{"formula": "Mn2Al3", "sg": "I4/mmm", "xc": "r2SCAN with spin–orbit coupling", "orbital moments (spins along c, Mn) [μB]": 0.018, "orbital moments (spins along a, Mn) [μB]": 0.014}
{"formula": "Rb2AgHg", "sg": "P2_1/m", "xc": "r²SCAN", "field gradient Vzz (Hg) [×10²¹ V/m²]": 19.2, "field gradient's asymmetry (Hg)": 0.95, "quadrupole coupling size (Hg) [MHz]": 180, "highest NQR line (Hg) [MHz]": 103}
{"formula": "Ca2MgIr2", "sg": "Immm", "case": "iridium-193 Mössbauer spectra", "xc": "r²SCAN", "quadrupole splitting (Ir) [mm/s]": -2.99, "field gradient Vzz (Ir) [×10²¹ V/m²]": -18.0, "field gradient's asymmetry (Ir)": 0.69}
{"formula": "Ca2CoRuO6", "sg": "P-1", "xc": "r2SCAN+U", "hole mass (at 14° from [110]) [m_e]": 3.5, "hole mass (at 12° from [011]) [m_e]": 4.3, "hole mass (at 10° from [1−11]) [m_e]": 10}
{"formula": "CuAs2O6", "sg": "C2/m", "xc": "r²SCAN", "vibrational free energy (600 K) [meV/atom]": -8}
{"formula": "Mn2CoNi2PtAl2", "sg": "P-4m2", "xc": "r²SCAN", "elastic constant (C66) [GPa]": 65.5}
{"formula": "Cu2CrTe4", "sg": "P-42m", "xc": "r²SCAN", "fastest magnon speed [km/s]": 96}
{"formula": "delafossite-type CuTaN2", "xc": "GW (G0W0@r2SCAN)", "computed band gap [eV]": 1.22, "expt.": "optical gap 1.5 eV (powder, diffuse reflectance)"}
{"formula": "DyCoSi", "sg": "Pnma", "xc": "r²SCAN", "remark": "The state that began with all its spins parallel has moments of quite other sizes, and lies 31 meV per spin above this order in r2SCAN, which is far less than in the model. So its spins don't follow the model, and none of these values can be relied on", "slowest magnon speed [km/s]": 23}
{"formula": "AuSbAs2", "sg": "C2/m", "xc": "r²SCAN", "field gradient Vzz (Au) [×10²¹ V/m²]": 13.9, "field gradient's asymmetry (Au)": 0.68, "quadrupole coupling size (Au) [MHz]": 184, "highest NQR line (Au) [MHz]": 98.7}
{"formula": "ordered LiHg0.5Cd0.5I3", "sg": "R3", "xc": "r2SCAN+rVV10", "field gradient Vzz (Hg) [×10²¹ V/m²]": 48.8, "field gradient's asymmetry (Hg)": 0.00, "quadrupole coupling size (Hg) [MHz]": 456, "highest NQR line (Hg) [MHz]": 228}
{"formula": "GdYO2Te", "sg": "I4mm", "xc": "r2SCAN with spin–orbit coupling", "orbital moments (spins along [110], Gd) [μB]": 0.016, "orbital moments (spins along c, Gd) [μB]": 0.018}
{"formula": "SiTe2", "sg": "P21/c", "xc": "HSE06 with spin–orbit coupling", "undoped Seebeck coefficient (second, 900 K) [μV/K]": -42, "undoped Seebeck coefficient (third, 600 K) [μV/K]": -36}
{"formula": "orthorhombic perovskite-type YAlO3(010) covered by Al(111)", "xc": "r2SCAN+rVV10", "remark": "this method failed a lab check: a work of adhesion's change between two substrates", "work of separation [J/m²]": 0.61, "work of adhesion (at most twice the metal's surface energy) [J/m²]": 0.61, "contact angle [degrees]": 117}
{"formula": "YbCuSb2", "sg": "P4/nmm", "xc": "r²SCAN", "width of hyperbolic range [eV]": 0.00}
{"formula": "Ge–a-Al0.6Sr0.4O1.3 interface", "xc": "r²SCAN", "remark": "a learned potential made the glass; this method failed its lab check", "insulator density [g/cm³]": 3.455, "insulator's optical permittivity": 2.726}